Calculated properties

Calculations on a 2D sheet of β-PbO (2-layer) with r²SCAN+D3(BJ) (remark: doubtful) yield a hole effective mass (harmonic mean over directions) of 3.166 m_0.
Calculations on the (11-20) facet of 2H delafossite CoAgO2 (4.3 Å thick layer) with MACE-MPA-0 (machine-learned potential) yield a surface energy σ of 0.86 J/m2.
With DFT (PBEsol), we obtain for the (11-20) facet of hexagonal FeNi in P-6m2 (3.7 Å thick layer) a surface energy σ of 2.60 J/m2.
With WC, we obtain for the (110) facet of tetragonal AlNiPdMn in P4mm (8.3 Å thick layer) a WF of 4.52 eV.
With DFT (PBE), we obtain for the (11-20) facet of rhombohedral ordered Hg0.5Cd0.5 in R-3m (14.2 Å thick layer) a ⟨dNN⟩ of 3.049 Å, a z_max − z_min of the slab's atomic positions of 12.90 Å and a smallest interatomic separation of 3.014 Å.
Calculations on the (100) surface of Ga2Al3P2As3 in Imm2 (4.0 Å film) with DFT (PBEsol) (remark: doubtful: it includes the strain energy of another functional's geometry) yield a surface energy σ of 0.68 J/m2.
Calculations on Y3BiO4SeS in Amm2 with DFT (PBEsol) yield a formation enthalpy of -2.64 eV/atom.
With PBE+D3, we obtain for monoclinic ordered Si0.25Ge0.75O2 in C2 (remark: doubtful: it includes the strain energy of another functional's geometry) an excess enthalpy over a mechanical mixture of P41212 SiO2 and P41212 GeO2 of 6.884 meV atom⁻¹.
With DFT-LDA, we obtain for the (110) facet of orthorhombic MoTiN in Imma (4.5 Å thick layer) a computed energy band gap of 0.00 eV.
With r²SCAN+D3(BJ), we obtain for a sheet of GeSe2 in P-3m1 (4 layers) an electron affinity χ of 5.78 eV.
With PET-OMat-S (machine-learned potential), we obtain for Ga_Sn in rocksalt SnTe (1 out of 16) a substitution energy E_sub of 0.12 eV.
Calculations on the (100) facet of orthorhombic ordered TiNiGe0.5Si0.5 in Pmn2_1 (3.6 Å thick layer) with DFT (PBE) yield a computed energy band gap of 0.17 eV.
Calculations on Pt substituting for Ni in C16 Zr2Ni in I4/mcm (25% Pt) with r²SCAN+rVV10 yield a density of electronic states g(E) within roughly 0.4 eV on either side of the Fermi level of 1.052 states/eV per atom.
With rSCAN, we obtain for a 2D sheet of hexagonal WS2 in P6_3/mmc (3-layer) an electron affinity χ of 4.13 eV. As measured, WS2 (R3m) has an electron affinity of 3.62 eV (film, 1 layer, inverse photoemission with UPS).
With PET-MAD-S 1.6 (machine-learned potential), we obtain for orthorhombic ordered In0.25Al0.75P0.5Sb0.5 in Pmm2 an incompressibility of 60 GPa.
Calculations on the (100) surface of HfZr3N4 in Imm2 (6.3 Å film) with PET-OMat-S (machine-learned potential) yield a surface energy σ of 1.90 J/m2.
Calculations on the (11-20) facet of rhombohedral ordered InP0.5As0.5 in R-3m (5.9 Å thick layer) with MS2 yield a density of electronic states g(E) within roughly 0.2 eV on either side of the Fermi level of 0.703 states/eV per atom.
With DFT (r2SCAN), we obtain for monoclinic Sn2Ge2CSi7 in Cm a density of electronic states g(E) within roughly 0.4 eV on either side of the Fermi level of 0.125 states/eV per atom.
Calculations on Cu substituting for Pd in PdZnP4 in Pc (1 in 4) with revPBE (remark: doubtful: it includes the strain energy of another functional's geometry) yield a substitution energy E_sub of 1.37 eV.
Calculations on the (0001) facet of dhcp Co (13.9 Å thick layer) with DFT-LDA yield a density of electronic states g(E) within roughly 0.2 eV on either side of the Fermi level of 0.929 states/eV per atom, a DOS spin polarization near EF of -55.43 % and a largest single-site spin moment (m_max) of 1.664 Bohr magnetons.
Calculations on Si_C (q = 0) (site 3 of 5) in rhombohedral ordered Ge0.2Si0.8C in R3m (40-atom cell, μi = μi(pure element)) with DFT (PBE) yield an energy of formation of 4.14 eV.
With rev-vdW-DF2, we obtain for a sheet of PtTe in R-3m (3 layers) a density of electronic states g(E) within roughly 0.2 eV on either side of the Fermi level of 0.505 states/eV per atom.
With DFT (r2SCAN), we obtain for the (100) facet of B31 NiSi (10.2 Å thick layer) (remark: doubtful: it includes the strain energy of another functional's geometry) a surface energy σ of 2.33 J/m2.
Calculations on trigonal VSc2N3 in P-3m1 with PET-OMat-S (machine-learned potential) yield an average volume per atom of 10.4 Å^3/atom.